Calculated properties

compound  symmetry  system  theory  remark  volume [Å³ per atom]  observed
zinc-blende boron monophosphide  F-43m, #216  uniaxial [001] strain of -1.6%  GFN1-xTB (tight binding)  -  11.9  unstrained BP (F-43m): volume = 11.77 Å³/atom (diffraction)
LuRuIn5  P4/mmm, #123  -  SCAN  -  22.0  -
Hf2ZrTi3N6  C2/m  at 6 GPa  PET-OMat-S (machine-learned potential)  -  10.5  -
BeCu2SiS4  I-42m  +3% biaxial strain in the (100) plane  r2SCAN+D4  -  16.8  -
In2BNAs2  P3m1, #156  -  N12  -  18.6  -
Sc2GeSb  R-3m, #166  -  r2SCAN+rVV10  -  22.9  -
TaNb2S2Se4  P3m1, #156  -  r2SCAN+rVV10  -  21.3  -
Zn3InGaS6  R3m, #160  -  LDA  -  19.9  -
In2Te  P-3m1, #164  -  HSEsol+SOC  -  29.8  -
TiAlMoNi  Cmm2, #35  -  EAM (force field)  -  15.5  -
B3AlN3As  Pm, #6  -  MACE-MPA-0 (machine-learned potential)  doubtful: it relaxed to a cell whose proportions differ from the given one's by over 8%  10.7  -
AlB4N5  I-4m2, #119  -  PET-MAD-S 1.6 (machine-learned potential)  -  6.7  -
AgPt3  Pmmm, #47  -  r2SCAN  -  15.7  AgPt3 (Pm-3m): volume = 14.83 Å³/atom (diffraction)
AgCuCdSiTe4  I-4, #82  -  SevenNet-l3i5 (machine-learned potential)  -  30.4  -
TiZr2Se3S3  P1, #1  -  rVV10  -  23.5  -
MoSiC2  R3m, #160  -  r2SCAN  -  11.6  -
WTi2S2Se4  Cm, #8  -  rVV10  -  21.1  -
IrRu3  P63/mmc, #194  -  r2SCAN  -  13.7  -
Pd3AgAuSn  Pm, #6  -  r2SCAN+SOC  -  16.5  -
ordered Cd0.125Zn0.875Se0.25Te0.75  Pmm2, #25  under biaxial strain of -1.6% in the (010) plane  Stillinger-Weber (force field)  -  27.1  -
MoSTe  Cm  -  rVV10  -  22.8  -
SnPb2CGe2  I-4m2, #119  -  r2SCAN  -  26.3  -
ordered Sn0.875Si0.125  R3m, #160  -  GFN1-xTB (tight binding)  -  32.5  -
Pt3GeSe4Te4  Cm  -  r2SCAN+rVV10  -  23.8  -